| Crystal | Space group | expt. | Method | Result |
|---|---|---|---|---|
| RbKMn2P2 (rubidium potassium manganese phosphide) | P4mm | - | r²SCAN | maximum atomic magnetic moment μ_max 3.92 μB; net magnetization 0.00 T; energy of the lowest non-ferromagnetic order relative to the ferromagnetic state -440 meV per magnetic atom |
| KFeCoP2 (potassium iron cobalt phosphide) | I-4m2 | - | r²SCAN | computed VBM–CBM gap 0.00 eV |
| intermetallic LaFeNi8Cu4 | I4/mcm | - | r²SCAN | computed VBM–CBM gap 0.00 eV |
| intermetallic Lu2RhAl2 | Immm | - | PBE | volume per atom 20.4 Å³/atom |
| alpha-Zr2N2S | - | - | derived from diffusion Monte Carlo on cohesion (with LDA's fixed nodes, against r²SCAN+rVV10) | decrease in cohesive energy E_coh with diffusion Monte Carlo (DMC) -0.02 eV per atom |
| ScVFeSi2 (scandium vanadium iron silicide) | C2/m | - | r²SCAN | maximum atomic magnetic moment μ_max 1.81 μB; net magnetization 0.00 T; magnitude of the spin polarisation P at the Fermi energy 0.0 %; energy of the lowest non-ferromagnetic order relative to the ferromagnetic state -76 meV per magnetic atom |
| K2BiRuO6 (potassium bismuth ruthenium oxide) | R-3 | - | r²SCAN | volume per atom 15.7 Å³/atom |
| Se2O4 | P-1 | Se2O4 (P42/mbc): volume = 14.75 Å³/atom (286 K, diffraction) | r²SCAN+D4 | volume per atom 15.1 Å³/atom |
| KCrO2(AsO4) | P-1 | - | r²SCAN+rVV10 | magnetic moment 0.00 Bohr magnetons per atom |
| Cu3Au2O6 | C2 | - | r²SCAN | compression modulus 98 GPa |
| BaLaMgSbO6 | P21/m | - | r²SCAN | density 6.59 g/cm3; decomposition energy ΔEd (compound minus competing phases) -28 meV/atom; cohesive energy of the solid 5.58 eV per atom |
| Y2VO4(AsO4) | I-4m2 | - | HSE06 | computed minimum direct energy gap 5.06 eV |
| RbAl(SeO4)2 | P-1 | - | r²SCAN | formation energy from the elements -1.40 eV per atom |
| LaNiPO | P4/nmm | - | r²SCAN | magnetic moment 0.00 Bohr magnetons per atom |
| TaI4Br | Pmmn | - | HSE06 | computed VBM–CBM gap 2.27 eV |
| CsLa2I5 (cesium lanthanum iodide) | Cmcm | - | HSE06+D3 | computed VBM–CBM gap 0.59 eV |
| KCuMnF6 (potassium copper manganese fluoride) | C2/c | - | PBEsol | volume per atom 15.2 Å³/atom |
| Ag2Se (silver selenide) | Pn-3m | Ag2Se (orthorhombic, P212121): band gap = 0.15 eV | PBE | computed VBM–CBM gap 1.34 eV |
| KB2PO6 | P1 | - | r²SCAN | density 3.00 g/cm3; decomposition energy ΔEd (compound minus competing phases) 33 meV/atom; cohesive energy of the solid 5.85 eV per atom |
| rocksaline MgWN2 | - | - | r²SCAN | density 10.13 g/cm3; decomposition energy ΔEd (compound minus competing phases) -198 meV/atom; cohesive energy of the solid 5.89 eV per atom |
| Cu2Mg2Se2S | R3m | - | HSEsol | formation energy from the elements -0.95 eV per atom |
| Tl5Te2Cl | I4/mcm | - | r²SCAN | volume per atom 33.4 Å³/atom |
| CsYbBr3 (cesium ytterbium bromide) | Pm-3m | - | r²SCAN | density 4.87 g/cm3; decomposition energy ΔEd (compound minus competing phases) -22 meV/atom; cohesive energy of the solid 3.52 eV per atom |
| intermetallic ZrRhSn | Pnma | - | r²SCAN | formation energy from the elements -0.76 eV per atom |